Simulation summary

| Compound | Space group | System | Theory | Remark | Result | lab value |
|---|---|---|---|---|---|---|
| TiPdPt2Si3Ge | Pm | - | DFT (PBEsol) | - | density of states within about 0.2 eV of the Fermi energy 0.521 states/eV per atom | - |
| cubic Laves phase SrPd2 | Fd-3m | - | DFT (PBE) | - | density of states within about 0.2 eV of the Fermi energy 0.465 states/eV per atom | - |
| Sb2Se3 | Immm | - | r2SCAN meta-GGA | - | density of states within about 0.2 eV of the Fermi energy 0.549 states/eV per atom | - |
| MoPt | P-3m1 | - | DFT (PBEsol) | - | density of states within about 0.2 eV of the Fermi energy 1.075 states/eV per atom | - |
| In2Al2PSb3 | R3m | on the lattice of In2Al2AsSb3 | DFT-LDA | - | density of states within about 0.2 eV of the Fermi energy 0.051 states/eV per atom | - |
| VS2 | - | 2D sheet, +2.4% biaxial strain in its plane | DFT-LDA | - | density of states within about 0.2 eV of the Fermi energy 0.766 states/eV per atom; spin polarization near the Fermi level 0.77 %; largest single-site spin moment (m_max) 0.131 μB; average in-plane stress (tensile positive) 2.593 N/m | - |
| ScNbSi2 | Pmc21 | - | revPBE | - | density of states within about 0.2 eV of the Fermi energy 0.265 states/eV per atom | - |
| hcp Ni | P63/mmc | - | DFT (PBEsol) | - | density of states within about 0.2 eV of the Fermi energy 1.960 states/eV per atom; avg. Fermi velocity v_F 2.183 10⁵ m/s; spin polarization near the Fermi level -83.32 %; largest single-site spin moment (m_max) 0.686 μB; E − E_fcc 26.91 meV atom⁻¹ | Ni (Fm-3m): ordered moment 0.62 μB (for Ni, neutron scattering) |
| TaMoC2 | R-3m | - | DFT (PBE) | - | density of states within about 0.2 eV of the Fermi energy 0.421 states/eV per atom; avg. Fermi velocity v_F 6.030 10⁵ m/s | - |
| Ir2PtPdSi4 | Pm | -1.6% biaxial strain in the (001) plane | r2SCAN meta-GGA | - | density of states within about 0.2 eV of the Fermi energy 0.161 states/eV per atom; ΔE vs. the undeformed cell 8.752 meV atom⁻¹; mean in-plane stress σ_∥ (positive = tensile) -6.157 GPa | - |
| AgCoPdSn | Pm | - | vdW-DF-cx | - | density of states within about 0.2 eV of the Fermi energy 0.930 states/eV per atom; spin polarization near the Fermi level -56.60 %; largest single-site spin moment (m_max) 1.371 μB | - |
| CaHfRu4Ge4 | C2/m | +3.6% shear strain between [001] and [010] | DFT (PBE) | - | density of states within about 0.2 eV of the Fermi energy 0.543 states/eV per atom; ΔE vs. the undeformed cell 5.433 meV atom⁻¹; τ_shear 2.749 GPa | - |
| Co5PdNi | Cm | +2% biaxial strain in the (001) plane | DFT (PBE) | - | density of states within about 0.2 eV of the Fermi energy 1.171 states/eV per atom; spin polarization near the Fermi level -74.00 %; largest single-site spin moment (m_max) 1.794 μB; ΔE vs. the undeformed cell 7.261 meV atom⁻¹; mean in-plane stress σ_∥ (positive = tensile) 4.710 GPa | - |
| PdAu | R-3m | -1.2% uniaxial strain along [1-100] | DFT (PBE) | doubtful: the average over energy may be far from the value at the Fermi level itself, and can even change the other way | density of states within about 0.2 eV of the Fermi energy 0.659 states/eV per atom | - |
| rocksalt HfC | Fm-3m | +2.25% shear strain between [001] and [110] | r2SCAN meta-GGA | - | density of states within about 0.2 eV of the Fermi energy 0.123 states/eV per atom; ΔE vs. the undeformed cell 3.788 meV atom⁻¹; τ_shear 4.328 GPa | - |
| NbP | Fm-3m | - | DFT (PBE) | - | density of states within about 0.2 eV of the Fermi energy 0.701 states/eV per atom; avg. Fermi velocity v_F 6.958 10⁵ m/s | - |
| ordered NiGe0.25Si0.75 | R3 | -0.5% biaxial strain in the (0001) plane | DFT-LDA | - | density of states within about 0.2 eV of the Fermi energy 0.326 states/eV per atom; ΔE vs. the undeformed cell 0.472 meV atom⁻¹; mean in-plane stress σ_∥ (positive = tensile) -1.350 GPa | - |
| L12 Pt3Fe | - | - | DFT (PBE) | not the ground state | density of states within about 0.2 eV of the Fermi energy 1.097 states/eV per atom; avg. Fermi velocity v_F 3.006 10⁵ m/s; spin polarization near the Fermi level -38.62 %; Voigt–Reuss–Hill shear modulus 87.58 GPa; VRH Young's modulus 232.9 GPa; elastic tensor component C11 316.5 GPa | - |
| ordered Sn0.5Ge0.5 | I212121 | -2.4% biaxial strain in the (001) plane, other dimensions held | DFT (PBEsol) | - | density of states within about 0.2 eV of the Fermi energy 0.046 states/eV per atom; ΔE vs. the undeformed cell 13.74 meV atom⁻¹; mean in-plane stress σ_∥ (positive = tensile) -3.243 GPa | - |
| PtMoS4 | P2/m | at 2 GPa | WC | - | density of states within about 0.2 eV of the Fermi energy 0.562 states/eV per atom | - |
| TaMoN2 | P-6m2 | - | SCAN | - | density of states within about 0.2 eV of the Fermi energy 0.443 states/eV per atom; avg. Fermi velocity v_F 4.833 10⁵ m/s | - |
| GeSb2Te4 | R-3m | -1.5% uniaxial strain along [1-100] | DFT-LDA | - | density of states within about 0.2 eV of the Fermi energy 0.334 states/eV per atom; ΔE vs. the undeformed cell 0.912 meV atom⁻¹; uniaxial normal stress (compression negative) -0.665 GPa | - |
| MoFeAl6 | C2/m | - | WC | - | density of states within about 0.2 eV of the Fermi energy 0.527 states/eV per atom | - |
| hexagonal Pd2Si | - | - | DFT-LDA | - | density of states within about 0.2 eV of the Fermi energy 0.203 states/eV per atom | - |
| W2TiGeSi5 | I4mm | +3% biaxial strain in the (001) plane | DFT-LDA | - | density of states within about 0.2 eV of the Fermi energy 0.263 states/eV per atom | - |
| LuBiTi2O6 | P4/mmm | - | DFT (PBE) | - | density of states within about 0.2 eV of the Fermi energy 0.596 states/eV per atom | - |
| BaCu3O4 | Cmmm | - | DFT (PBE) | - | density of states within about 0.2 eV of the Fermi energy 0.385 states/eV per atom | - |
| IrPtNi2Si4 | Pm | - | TPSS | - | density of states within about 0.2 eV of the Fermi energy 0.274 states/eV per atom | - |
| BaFeO3 | Pm-3m | +2.25% shear strain between [001] and [110] | WC | - | density of states within about 0.2 eV of the Fermi energy 0.225 states/eV per atom; spin polarization near the Fermi level -25.48 %; largest single-site spin moment (m_max) 2.797 μB; ΔE vs. the undeformed cell 2.353 meV atom⁻¹; τ_shear 2.800 GPa | - |
| MoReS4 | - | 2D sheet, +1% biaxial strain in its plane | DFT-LDA | - | density of states within about 0.2 eV of the Fermi energy 0.507 states/eV per atom; ΔE vs. the undeformed cell 2.171 meV atom⁻¹; average in-plane stress (tensile positive) 1.118 N/m | - |
| La3Tl | Pm-3m | +0.5% biaxial strain in the (001) plane | LDA+SOC | - | density of states within about 0.2 eV of the Fermi energy 1.364 states/eV per atom | - |
| WReS2Se2 | P-6m2 | +0.75% biaxial strain in the (0001) plane | r2SCAN+rVV10 | - | density of states within about 0.2 eV of the Fermi energy 0.486 states/eV per atom; ΔE vs. the undeformed cell 1.157 meV atom⁻¹; mean in-plane stress σ_∥ (positive = tensile) 1.277 GPa | - |